First-principles data

Crystal	Symmetry	System	Functional	Remark	Result	measured
tetragonal gallium aluminum arsenide (GaAl4As5)	I-4	-	MACE-MPA-0+D3(BJ) (machine-learned potential)	without LO-TO splitting	top optical phonon 343 cm-1	-
trigonal In3GaTeSe3	P3m1	antimony-on-selenium substitution (site 1 of 3), on 1 of 12 sublattice sites	r2SCAN+D3(BJ)	-	lattice constant a 4.065 Å; lattice constant c 16.91 Å; mean distance from the doped site to its 3 nearest neighbours 2.633 Å; change in volume per atom 0.887 %	-
orthorhombic magnesium zinc oxide (MgZnO2)	Pmn21	-	HSE06@PBE	-	calculated smallest direct gap 3.530 eV	MgZnO2 (alloy, P63mc): band gap 4.5 eV (film)
trigonal magnesium zinc oxide (Mg3ZnO4)	P3m1	(11-20) face, 8.2 Å thick	WC	-	electron affinity 2.97 eV	-
hexagonal indium scandium oxide (InScO3)	P63/mmc	(10-10) face, 6.0 Å thick	DFT (LDA)	-	ionization energy 6.44 eV	-
orthorhombic GaAl3P3As	Pmm2	-	DFT-PBE	-	lattice constant a 3.934 Å; lattice constant b 3.936 Å; lattice constant c 11.11 Å	-
tetragonal Ga4NP3	P-4m2	neutral phosphorus-site vacancy (site 1 of 2), 32 atoms/cell	r2SCAN+D4	-	calculated widest gap near the Fermi level 0.476 eV; calculated gap between filled and empty levels 0.000 eV	-
cubic barium titanium tin oxide (Ba4TiSn3O12)	Im-3m	-	MACE-MPA-0 (machine-learned potential)	-	bulk modulus 139 GPa	-
Janus SnSSe	P3m1	sheet, 1 layer	DFT (LDA)	doubtful	electron affinity 5.53 eV	-
MgHg3S2O2	P3m1	-	MACE-MPA-0 (machine-learned potential)	doubtful: the cell and its end members may not have kept one structure	energy of mixing from MgHg3O4 and MgHg3S4 in the P3m1 structure 67.54 meV/atom	-
lautite (CuAsS)	Pnma	tellurium-on-sulfur substitution, on 1 of 8 sublattice sites	r2SCAN+SOC	doubtful: it includes the strain energy of another functional's geometry	substitution energy 0.82 eV	-
(110)-oriented cubic lanthanum hexaboride surface	Pm-3m	5.9 Å thick	DFT-PBE	-	density of states within about 0.2 eV of the Fermi level 0.482 states/eV per atom	-